Calculated properties

Crystal & Symmetry & System & Theory & Result & measured \\
\hline
YRe3O12 & P63/m & - & DFT-HSE06 & calculated minimum vertical gap between the valence and conduction bands 5.67 eV; calculated SOC-corrected band gap 5.57 eV; density 5.05 g/cc; energy above the lowest-energy combination of other phases 13 meV atom⁻¹ & - \\
orthorhombic KNaS & Pnma & - & GW (G₀W₀@r2SCAN) & calculated bandgap energy 4.68 eV & - \\
monoclinic PdRuF$_7$ & P2$_1$/m & - & r2SCAN+rVV10 & largest atom-resolved magnetic moment 1.52 Bohr magnetons; magnetisation μ$_{0M}$ 0.00 T; energetic preference for ferromagnetism over the lowest-lying alternative ordering -6 meV per magnetic atom & - \\
trirutile magnesium bismuthate & - & - & DFT-r2SCAN & density 7.81 g/cc; energy above the lowest-energy combination of other phases 14 meV atom⁻¹; E$_{coh}$ 3.98 eV per atom & - \\
orthorhombic SrMnO$_2$ & Cmc2$_1$ & double counting: following, kelvin: 600 & PBEsol+DMFT at 600 K, paramagnetic & E$_g$ (DMFT, paramagnetic) 3.2 eV; maximum persistent local moment μ$_{loc}$ (one Cartesian component, paramagnetic DMFT) 4.8 Bohr magnetons; max. local √⟨m_z²⟩ (DMFT) 4.80 Bohr magnetons & - \\
SmPd6In & I4/mmm, #139 & - & DFT-PBEsol & formation enthalpy -0.64 eV per atom & - \\
triclinic NaYF$_4$ (sodium yttrium fluoride) & P1 & - & DFT-r2SCAN & cell volume per atom 12.0 Å³/atom & - \\
orthorhombic Ba(OH)$_2$ (barium hydroxide) & Pnma & - & DFT-r2SCAN & cell volume per atom 14.0 Å³/atom & Ba(OH)2 (P21/c): volume = 12.54 Å³/atom (295 K, diffraction) \\